Formula	Space group	System	Method	Remark	Result	expt.
LuNbO₄ (001) surface	P2₁, no. 4	thickness t = 5.3 Å	PBEsol	-	ionisation energy 3.76 eV	-
orthorhombic MgSiN₂	-	-	PBE+D3	-	computed largest spacing between adjacent energy levels near the Fermi level 4.150 eV; computed HOMO-LUMO gap 4.150 eV	band gap = 5.6 eV (wurtzite-type superstructure, orthorhombic, powder, X-ray absorption and emission spectroscopy)
NbZn₃	-	(111)-cut slab, ~9 Å thick, outermost Zn replaced by Cd	PBE	-	near-Fermi-level density of states (DOS, window half-width ≈ 0.2 eV) 0.711 states/eV per atom	-
TaWTe₄	P6̄m2, no. 187	-	rev-vdW-DF2	-	near-Fermi-level density of states (DOS, window half-width ≈ 0.4 eV) 0.450 states/eV per atom	-
ordered GeTe₀.₅Se₀.₅	Pmc2₁, no. 26	-	PBE0@PBE	-	computed energy gap 1.41 eV	-
ordered Zr₀.₅Ti₀.₅Se₁.₅Te₀.₅	Pm, no. 6	Hf_Ti, sublattice concentration 1/4	r2SCAN+D3(BJ)	-	cell length a 6.338 Å; unit cell dimension b 3.726 Å; lattice parameter c 6.496 Å; mean dopant-site bond length (CN = 6) 2.692 Å; relative variation of the volume per atom 1.902 %	-
Fe₂PtPd (110) surface	Pmmm, no. 47	thickness t = 8.7 Å	PBEsol	-	near-Fermi-level density of states (DOS, window half-width ≈ 0.2 eV) 0.891 states/eV per atom; DOS spin polarization near E_F -60.47 %; largest local magnetic moment (spin contribution) 3.066 μ_B	-
PdAu	P4/nmm, no. 129	Cu_Pd, sublattice concentration 1/16	PBE	-	cell length a 2.860 Å; lattice parameter c 8.072 Å; mean dopant-site bond length (CN = 12) 2.804 Å; relative variation of the volume per atom -0.510 %	-
chalcopyrite BeSiAs2	I-42d	neutral Si vacancy, 32-atom cell, from the pure elements	PET-OMat-S (machine-learned potential)	doubtful: the cell, or its vacuum, may be too small for this result	ΔE_f 2.50 eV	-
Zr₂AlN MAX phase	-	neutral Hᵢ, 32-site supercell	PBE	-	maximum host-atom displacement 0.103 Å	-
TaWN₂ (112̄0) surface	P6̄m2, no. 187	thickness t = 7.3 Å	PBE	-	workfunction 4.52 eV	-
Zn2SnSiN4	Pc	-	PBE+D3	-	average electron effective mass 0.21 m0	-